HSE06 gives an ultrathin sheet of ordered Hf0.75Ti0.25S2 (-1.5% biaxial strain in its plane) a theoretical smallest valence-to-conduction band gap at the same k-point of 1.425 eV, a strain-induced change in total energy of 5.557 meV atom⁻¹ and a mean normal membrane stress (tension positive) of -1.640 N/m.
HSE06 gives Pb3Zn4Te7 (space group Cm) a theoretical smallest valence-to-conduction band gap at the same k-point of 1.575 eV.
HSE06 predicts that Ga7PAs4Sb2 (space group R3m) has a theoretical smallest valence-to-conduction band gap at the same k-point of 0.264 eV.
DD-RSH-CAM predicts that Cs4BiPO5 (space group Cm) has a theoretical smallest valence-to-conduction band gap at the same k-point of 3.724 eV and a 50th-percentile optical transition energy of 10.11 eV.
revPBE0 predicts that LiH2I (space group P2_1/m) (+0.75% biaxial strain in the (001) plane) has a theoretical smallest valence-to-conduction band gap at the same k-point of 6.714 eV.
HSE06 predicts that c-titanium disulphide has a theoretical smallest valence-to-conduction band gap at the same k-point of 0.252 eV.
As measured, AgNbO3 (Pbcm) has a band gap of 2.8 eV (polycrystal, UV-vis absorption). PBE0 predicts that silver metaniobate (space group C2/m) has a theoretical smallest valence-to-conduction band gap at the same k-point of 4.326 eV and a 50th-percentile optical transition energy of 9.131 eV.
r²SCAN+D4 predicts that Li12As2BiP (space group Imm2) (-3.6% uniaxial strain along [010], other dimensions held) has a theoretical smallest valence-to-conduction band gap at the same k-point of 1.716 eV.